Q: What does LDA give for a neutral Ba vacancy (10-fold site) in Ba3TiO5 (I4/mcm) (36-atom simulation cell)?
A: The mean outward shift of the defect site's first shell of neighbours is 0.213 Å and the largest shift of a host atom is 0.296 Å.

Q: What does PBE give for Mg-site Au in K2NiF4-type Rb2MgF4 (site fraction 1/5)?
A: The net spin moment of the cell is 1 μB and the largest spin moment on one atom is 0.597 μB.

Q: What does r²SCAN give for a (101)-oriented Cu2TlS2 surface (I4/mmm) (slab thickness = 3.6 Å)?
A: The density of states within about 0.2 eV of the Fermi level is 0.284 states/eV per atom.

Q: What does LDA give for a neutral As antisite on the In site in InAs (32-atom simulation cell)?
A: The mean outward shift of the defect site's first shell of neighbours is -0.015 Å and the largest shift of a host atom is 0.015 Å.

Q: What does PBE+D3(BJ) give for a 2D sheet of ordered W0.5Mo0.5Se2 (Pmmn) (4L)?
A: The cleavage energy is 0.6 J/m².

Task: estimate the PBE+D3 result for a (110)-oriented AgPS3 surface (C2/m) (slab thickness = 22.6 Å).
Answer: electron affinity 4.3 eV

Q: What does PBE+D3(BJ) give for S-site As (site 1 of 4) in ordered In0.5Ga0.5S0.5Se0.5 (P3m1) (As doping level: 25%)?
A: The lattice constant a is 3.790 Å, the lattice constant c is 32.66 Å, the mean distance from the doped site to its 3 nearest neighbours is 2.732 Å and the change in volume per atom is 0.040 %.

Q: What does PBE give for a (111)-oriented Mo3Ni surface (Pm-3m) (slab thickness = 8.8 Å)?
A: The work function is 4.8 eV.

Q: What does PBEsol give for a (111) slab of Fe3Pt (approximately 9 Å thick, with Mn on the outermost Fe sites)?
A: The work function is 4.6 eV.

Task: estimate the PBE result for neutral interstitial Ni in dwornikite (H2NiSO5) (36-atom simulation cell).
Answer: net spin moment of the cell 8 μB and largest spin moment on one atom 1.504 μB

Q: What does optB88-vdW give for a (001)-oriented ordered Zr0.5Ti0.5O2 surface (P21212) (slab thickness = 11.4 Å)?
A: The electron affinity is 2.4 eV.

Task: estimate the RPBE result for Te-site Cl in PtSTe (P-3m1) (site fraction 1/8).
Answer: density of states within about 0.4 eV of the Fermi level 0.356 states/eV per atom

Measurements on SnS2 (P-3m1) find an electron affinity of 4.16 eV (single crystal, 300 K, slight surface contamination, possible band bending, XPS and IPES).
Q: What does PBE+D3(BJ) give for a 2D sheet of 2H-SnS2 (P-3m1) (2L)?
A: The electron affinity is 5.2 eV.

Experimentally, undoped TiO2 (rutile, P42/mnm) has a band gap of 3.0 eV (bulk).
Q: What does GFN1-xTB (tight binding) give for Cl substituting for O in rutile TiO2 (P42/mnm) (1 in 16)?
A: The calculated widest gap near the Fermi level is 1.649 eV and the calculated gap between filled and empty levels is 0.000 eV.

Task: estimate the PBE result for a (110)-oriented MoGeSi surface (I4mm) (slab thickness = 11.5 Å) (remark: doubtful: it includes the strain energy of another functional's geometry).
Answer: surface energy 1.9 J/m²

Q: What does PBEsol give for a (11-20)-oriented ordered HgS0.5Se0.5 surface (P3m1) (slab thickness = 6.4 Å)?
A: The ionization potential is 5.7 eV.

Task: estimate the HSE06@PBE result for a (010)-oriented monoclinic HfO2 surface (slab thickness = 7.8 Å).
Answer: ionization potential 4.9 eV

Task: estimate the HSE06 result for a (11-20)-oriented ordered Sn0.5Ge0.5Se0.5Te0.5 surface (R3m) (slab thickness = 6.4 Å).
Answer: electron affinity 4.1 eV

Task: estimate the PBE result for a (110)-oriented ordered Hf0.8Zr0.2C surface (C2/m) (slab thickness = 12.3 Å) (remark: doubtful: it includes the strain energy of another functional's geometry).
Answer: surface energy 3.7 J/m²

Q: What does PBE+D2 give for a (11-20)-oriented ordered AlP0.5As0.5 surface (P3m1) (slab thickness = 7.9 Å)?
A: The ionization potential is 5.7 eV.

Q: What does WC give for a (110)-oriented TaNi2 surface (I4/mmm) (slab thickness = 11.2 Å)?
A: The density of states within about 0.2 eV of the Fermi level is 0.579 states/eV per atom.

Task: estimate the HSE06 result for GeSb2STe3 (R3m) (remark: doubtful: the step to a band edge, which was taken from another method's bands, may not hold here).
Answer: calculated smallest direct gap 0.527 eV

Q: What does PBEsol give for CoNiGeSi (P21/m)?
A: The density of states within about 0.2 eV of the Fermi level is 0.367 states/eV per atom.

As measured, InTe (P63/mmc) has a band gap of 1.8 eV (film, 2 layers, scanning tunnelling spectroscopy).
Task: estimate the PBE+D3(BJ) result for a neutral In vacancy in InTe (P63/mmc) (32-atom simulation cell).
Answer: calculated widest gap near the Fermi level 0.202 eV